DFT results

formula; symmetry; system; method; volume [Å³/atom]; experimental value
trigonal HfWMo₂N₄; P3m1; under an applied pressure of 2.5 GPa; r2SCAN meta-GGA; 10.4; -
BeHfSi; P63/mmc; -; MACE-MPA-0 (machine-learned potential); 13.9; -
rhombohedral ordered Al₀.₅In₁.₅O₃; R3; -2% (101̄0) biaxial strain; PET-OMAD-S (machine-learned potential); 11.3; -
B1 MgS; -; under an applied pressure of 10 GPa; PBEsol+D3(BJ)-ATM; 15.3; MgS (Fm-3m) at ambient pressure: volume 17.61 Å³/atom (diffraction)
monoclinic ordered Mg₀.₅Zn₀.₅O; Cm; -; DFT (PBEsol); 11.8; -
tetragonal ZrCu; P4/nmm; -; MACE-MPA-0 (machine-learned potential); 17.6; -
tetragonal BiNb₂Ge₂Sb; P4mm; -1.6% (100) biaxial strain; PET-MAD-S 1.6 (machine-learned potential); 19.4; -
monoclinic Sc₅Al₂N₇; C2/m; -; DFT (PBEsol); 10.4; -